{"formula": "magnesium aluminum bismuth oxide (Mg₂AlBiO₆)", "sg": "R3, No. 146", "xc": "DFT-PBEsol", "bulk modulus B_0 [GPa]": 148}
{"formula": "L12 Ni₃Ge", "xc": "LAK", "density of states within about 0.2 eV of the Fermi energy [states/eV per atom]": 0.639, "⟨v_F⟩ [10⁵ m/s]": 1.478}
{"formula": "yttrium aluminum nitride (YAlN₂)", "sg": "P3m1, No. 156", "case": "uniaxially strained by +3% along [11̄00], zero transverse strain", "xc": "DD-RSH-CAM", "theoretical bandgap [eV]": 3.05}
{"formula": "potassium rhodium telluride (KRhTe₂)", "sg": "P3̄m1, No. 164", "xc": "PET-OMat-S (machine-learned potential)", "G_VRH [GPa]": 21.57, "aggregate Young's modulus Y (VRH) [GPa]": 55.15, "elastic tensor component C11 [GPa]": 83.62, "elastic tensor component C12 [GPa]": 33.32, "elastic tensor component C13 [GPa]": 24.13, "elastic tensor component C33 [GPa]": 54.47}
{"formula": "lead magnesium sulfide (Pb₂MgS₃)", "sg": "P3̄m1, No. 164", "xc": "DFT-HSE06", "density [g cm⁻³]": 6.301, "average nearest-neighbor distance [Å]": 2.819, "lattice parameter along the a axis [Å]": 4.022, "cell parameter along the c axis [Å]": 10.06, "average distance from the Pb site to its 6 nearest neighbors [Å]": 2.955}
{"formula": "intermetallic Ba₂SrZn₂", "sg": "P3̄m1, No. 164", "xc": "HISS+SOC", "theoretical bandgap [eV]": 0.00}
{"formula": "InAl2P2As", "sg": "P3m1", "case": "+1.5% biaxial strain in the (10-10) plane", "xc": "B1WC", "theoretical bandgap [eV]": 1.38}
{"formula": "rhombohedral BaTiO₃", "case": "uniaxial strain ε = +0.5% along [112̄0]", "xc": "GW (G0W0 from HSE06)", "theoretical smallest valence-to-conduction band gap at the same k-point [eV]": 4.586, "experimental value": "unstrained BaTiO3 (tetragonal, P4mm): smallest direct gap = 3.05 eV (single crystal, 298 K, from k^2 extrapolation, optical absorption edge)"}
{"formula": "PbB2ZrS5O", "sg": "P1", "xc": "DFT-HSE06", "theoretical bandgap [eV]": 2.38}
{"formula": "RbSnInBr4Cl2", "sg": "C2", "xc": "vdW-DF-cx", "remark": "doubtful: the cell and its end members may not have kept one structure", "formation energy referenced to the P312 phases of RbSnInCl₆ and RbSnInBr₆ [meV atom⁻¹]": -0.121}
{"formula": "yttrium indium gallium arsenide (Y₂In₃Ga₃As₈)", "sg": "P3m1, No. 156", "xc": "DFT-r2SCAN", "E_form [eV atom⁻¹]": -0.57}
{"formula": "titanium hafnium tungsten carbide (Ti₂Hf₃WC₃)", "sg": "P3m1, No. 156", "xc": "HSE12s+SOC", "volume per atom [Å3/atom]": 14.5}
{"formula": "calcium tantalum oxide (CaTa₂O₆)", "sg": "C2/m, No. 12", "xc": "DFT-PBEsol", "volume per atom [Å3/atom]": 13.7, "experimental value": "CaTa2O6 (Pnma): volume = 12.41 Å³/atom (diffraction)"}
{"formula": "SrCaMo2O8", "sg": "I-4", "xc": "r2SCAN-L", "conduction-band effective mass [mₑ]": 2.90}
{"formula": "HfZr2Ni", "sg": "P4/mmm", "xc": "DFT-HSE06", "lowest zone-center optical phonon frequency (negative if imaginary) [cm^-1]": 98.08}
{"formula": "potassium lanthanum oxide (KLaO₂)", "sg": "P6₃/mmc, No. 194", "xc": "DFT-r2SCAN", "remark": "without LO-TO splitting", "highest Γ-point phonon frequency [cm^-1]": 443}